{"formula": "Al4AsSb3", "sg": "I-42m", "xc": "PET-OMAD-S (machine-learned potential)", "remark": "without LO-TO splitting", "ω_max(Γ) [cm⁻¹]": 343}
{"formula": "BaCu2", "sg": "P6/mmm", "xc": "HSE06", "remark": "without LO-TO splitting", "ω_max(Γ) [cm⁻¹]": 133}
{"formula": "In2AlGaTe4", "sg": "I-42m", "xc": "r2SCAN", "remark": "without LO-TO splitting", "ω_max(Γ) [cm⁻¹]": 327}
{"formula": "Hg3In3As2PSe3", "sg": "Cm", "case": "+3% biaxial strain in the (010) plane", "xc": "PBEsol", "remark": "without LO-TO splitting", "ω_max(Γ) [cm⁻¹]": 300}
{"formula": "spinel Ni2GeO4", "xc": "r2SCAN", "remark": "without LO-TO splitting", "ω_max(Γ) [cm⁻¹]": 740}
{"formula": "MnFeB2", "sg": "Amm2", "case": "+3% biaxial strain in the (001) plane", "xc": "MACE-MPA-0 (machine-learned potential)", "remark": "without LO-TO splitting", "ω_max(Γ) [cm⁻¹]": 658}
{"formula": "WNb2", "sg": "P-1", "case": "fixed WMo2 cell", "xc": "MACE-MPA-0 (machine-learned potential)", "remark": "without LO-TO splitting", "ω_max(Γ) [cm⁻¹]": 305}
{"formula": "ZnNbF6", "sg": "P312", "case": "at 15 GPa", "xc": "SevenNet-l3i5 (machine-learned potential)", "remark": "without LO-TO splitting", "ω_max(Γ) [cm⁻¹]": 645}
{"formula": "HfO2", "sg": "Pa-3", "xc": "HSE06", "remark": "without LO-TO splitting", "ω_max(Γ) [cm⁻¹]": 704, "lab value": "HfO2 (P21/c): highest zone-centre phonon 773 cm⁻¹ (Raman scattering)"}
{"formula": "Mo2CuRh", "sg": "I4/mmm", "xc": "MACE-MPA-0 (machine-learned potential)", "remark": "without LO-TO splitting", "ω_max(Γ) [cm⁻¹]": 210}
{"formula": "TaNb3", "sg": "P2/m", "xc": "PBEsol", "remark": "without LO-TO splitting", "ω_max(Γ) [cm⁻¹]": 207}
{"formula": "Sn4S5", "sg": "I4/m", "case": "+1.2% biaxial strain parallel to (110)", "xc": "r2SCAN", "remark": "without LO-TO splitting", "ω_max(Γ) [cm⁻¹]": 210}